Computed values

Crystal & Space group & Theory & Remark & Net magnetic moment [μB per atom] & experiment \\
\hline
kagome Fe$_3$Sn$_2$ & - & optB88-vdW & - & 1.2 & net moment = 1.18 μB/atom (roughly, at 5 K) \\
alpha-iron orthosilicate & - & r²SCAN+rVV10 & in its own antiferromagnetic order & 0.0 & - \\
A15 vanadium-gallium & #223 & PBE0 & in its own antiferromagnetic order & 0.0 & - \\
Fe2(SeO3)3 & P63/m & HSEsol & in its own antiferromagnetic order & 0.0 & - \\
Cr2AlC MAX phase & P63/mmc & LAK & in its own antiferromagnetic order & 0.0 & - \\
monoclinic CaFeSi$_2$O$_6$ & #15 & optB88-vdW & - & 0.4 & - \\
higher manganese silicide Mn$_{15}$Si$_{26}$ & - & revPBE & - & 0.0 & - \\
cubic Laves phase LaPt$_2$ & - & DFT-r2SCAN & - & 0.0 & - \\
triclinic K$_2$Mn(SO$_4$)$_2$·2H$_2$O & #2 & DFT-r2SCAN & in its own antiferromagnetic order & 0.0 & - \\
L21 Pd$_2$TiIn & - & HSEsol & - & 0.2 & - \\
perovskite gadolinium manganite & - & PBE+D3 & - & 0.6 & - \\
L12 FePd$_3$ & - & PBE0 & - & 1.2 & saturation moment per atom = 1.06 μB (Cu3Au type, 300 K) \\
cementite (iron carbide) & #62 & MS2 & - & 1.6 & saturation moment per atom = 1.2 μB (cementite, 291 K, average per Fe atom at 18 C) \\
monoclinic copper(II) fluoride & - & r²SCAN+U & in its own antiferromagnetic order & 0.0 & - \\
MoPt2-type VPt$_2$ & - & PBE+D3 & - & 0.0 & - \\
h-yttrium manganite & #185 & r²SCAN+D3 & - & 0.3 & YMnO3 (hexagonal, P63cm): saturation moment per atom = 0.04 μB (in a saturating field, average per Mn over oxygen-deficient strained film on Al2O3 with coexisting ferromagnetic and antiferromagnetic regions, SQUID magnetometry) \\